Simulation summary

According to PW91, ordered Ga0.5Al0.5N (space group R-3m) ((0001) in-plane biaxial strain of +2%) has a calculated band gap of 2.01 eV. At the r²SCAN level, Br4 Cl2 La1 Sc1 (space group Pm) (uniaxial strain ∥ [001]: -0.75%) (remark: doubtful: the cell may not be fully relaxed) shows a volume of 31.0 Å³ per atom. According to r²SCAN, Nb1 O6 Sr2 Zr1 (space group P4/mmm) has a formation energy of -3.30 eV per atom. According to GGA-PBE, Au1 Cu2 Rh1 Zn4 (space group Pmmm) has a volume of 14.1 Å³ per atom. According to GGA-PBE, P1 Ta1 V1 (space group Pnma) has a net magnetic moment of 0.00 μB per atom. At the PET-MAD-S 1.6 (machine-learned potential) level, Al1 As2 Ga2 Sb1 (space group I-4m2) shows an elastic constant C44 of 48.87 GPa, a Poisson's ratio (Hill average) of 0.248, a Vickers hardness (empirical estimate) of 5.657 GPa, a longitudinal speed of sound in a polycrystal of 4.783 km/s, a transverse speed of sound in a polycrystal of 2.768 km/s and an elastic Debye temperature of 313.7 K. According to PBE+U, Ag1 O6 Sr1 V2 (space group Cmmm) has a volume of 11.4 Å³ per atom. According to GGA-PBE, LaIn2Sn (space group P4/mmm) (remark: without LO-TO splitting) has a highest zone-center phonon frequency of 141 cm⁻¹. According to GGA-PBEsol, Cl6 Cs2 In1 Li1 (space group R-3m) ((0001) in-plane biaxial strain of +1.6%) has a volume of 28.0 Å³ per atom. When unstrained Cl6 Cs2 In1 Li1 (R-3m) is measured, the volume is 28.02 Å³/atom (diffraction). According to HSE, ordered Mg0.5Zn0.5O (space group P3m1) has a calculated smallest direct gap of 3.611 eV. Experiment gives Mg0.5Zn0.5O (alloy, P63mc) a band gap of 4.5 eV (film). At the GGA-PBE level, ordered LaSe0.75S0.25 (space group Pm-3m) shows a lowest optical phonon at the zone centre (negative if imaginary) of 66.92 cm⁻¹. At the GGA-PBE level, C15 SrPt2 (cell parameters taken from BaPt2) shows a density of states within about 0.2 eV of the Fermi level of 0.690 states/eV per atom. At the GGA-PBEsol level, CaVAsO6 (space group Cm) (+1% biaxial strain in the (001) plane) (remark: doubtful) shows a mean electron effective mass of 4.62 electron masses. At the rSCAN level, C40 chromium disilicide (uniaxial strain ∥ [0001]: -2.4%) shows a mean electron effective mass of 0.91 electron masses. Measurements on unstrained CrSi2 (C40, P6222) find an electron mass of 12 m_e (density-of-states). According to WC, diindium monoxide (In2O) (space group Pn-3m) has a density of states within about 0.2 eV of the Fermi level of 0.502 states/eV per atom. According to AM05, Bi1 S1 Se1 Tl1 (space group C2/m) has a calculated band gap of 0.34 eV. As measured, Bi1 S1 Se1 Tl1 (trigonal layered, hexagonal setting, S/Se disordered, R-3m) has a band gap of 0.03 eV (2 K, infrared magneto-transmission). At the PET-OMat-S (machine-learned potential) level, Ga2 Th1 (space group P6/mmm) ((0001) plane strained biaxially by +1.5%, remaining dimensions unchanged) (remark: without LO-TO splitting) shows a highest zone-center phonon frequency of 237 cm⁻¹. At the LDA level, Hf2 K1 La1 O6 (space group Pmm2) shows a density of 7.871 g/cm³, a mean distance to the nearest neighbour of 2.161 Å, a lattice constant a of 4.030 Å, a lattice constant b of 8.168 Å, a lattice constant c of 4.044 Å and a mean distance from the Hf site to its 6 nearest neighbours of 2.041 Å. According to GGA-PBE, copper magnesium tin sulfide (Cu2MgSnS4) (space group I-4) has a volume of 21.2 Å³ per atom. At the GGA-PBE level, a sheet of Cl1 P1 Pb1 Sb1 (remark: doubtful) shows a density of states within about 0.2 eV of the Fermi level of 0.310 states/eV per atom. According to PET-OMAD-S+D3(BJ) (machine-learned potential), 2H-stannic sulfide ((0001) in-plane biaxial strain of +0.8%) has a volume of 21.1 Å³ per atom. At the r²SCAN level, Co3 Rh3 Ru2 (space group P3m1) shows a net magnetic moment of 0.92 μB per atom. At the rSCAN level, LaB6 (space group Pm-3m) shows a calculated band gap of 0.00 eV. According to GGA-PBE, BaSrHfZrO6 (space group Pmmm) (+1% uniaxial strain along [001]) has a calculated band gap of 3.45 eV.